Simulation summary

Compound  Space group  Case  Functional  Remark  IP [eV]  measured
w-BN  P63mc  (10-10) surface, 11.0 Å film  HSE06@PBE  -  7.29  -
ferroelectric lithium metatantalate (112̄0) surface  #161  slab thickness = 10.3 Å  r2SCAN meta-GGA  -  7.12  -
sphalerite-type cadmium(II) selenide (1 1 0) surface  -  slab thickness = 10.9 Å  HSE06@PBE  -  6.22  CdSe (wurtzite, P63mc): ionisation energy = 6.62 eV ((110) face, photothreshold)
Al4N3F3  C2  (100) surface, 16.4 Å film  DFT (PBEsol)  -  4.80  -
BiSbTe3  -  neutral Te vacancy (next to 1 Bi and 2 Sb) in a sheet, 20-atom cell  HSEsol  doubtful  4.86  -
potassium lutetium sulfide (112̄0) surface  #166  slab thickness = 6.0 Å  DFT (PBE)  -  4.29  -
thallium monoiodide  -  film with its surfaces parallel to the (110) planes, approximately 15 Å thick, with In on the outermost Tl sites  DFT-LDA  -  5.19  -
chalcopyrite magnesium silicon arsenide (1 1 0) surface  #122  slab thickness = 10.5 Å  DFT (PBE)  -  5.17  -
α-germanium(II) telluride (112̄0) surface  -  slab thickness = 8.5 Å  HSEsol  -  5.11  -
Pb6S5Se  C2/m  (010) surface, 18.9 Å film  DFT (PBE)  -  3.99  -
Ga₃In₂As₅ (1 0 0) surface  #44  slab thickness = 8.4 Å  rSCAN  -  5.24  -
tetragonal rutile tin(IV) oxide (1 0 0) surface  -  slab thickness = 9.6 Å  PBE+D3(BJ)  -  8.00  SnO2 (rutile, P42/mnm): ionisation energy = 8.5 eV
monoclinic gallium sesquioxide (1 1 0) surface  -  slab thickness = 9.0 Å  HSE06@PBE  -  8.20  -
Zn₂PBr  #160  two-dimensional crystal, 1-layer slab  PBE+D3(BJ)  doubtful  4.28  -
ZnHg₂S₂Se (112̄0) surface  #156  slab thickness = 10.4 Å  DFT (PBE)  -  5.56  -
PbSnTe2  P4/mmm  (110) surface, 13.0 Å film  HSE06@PBE  -  4.41  -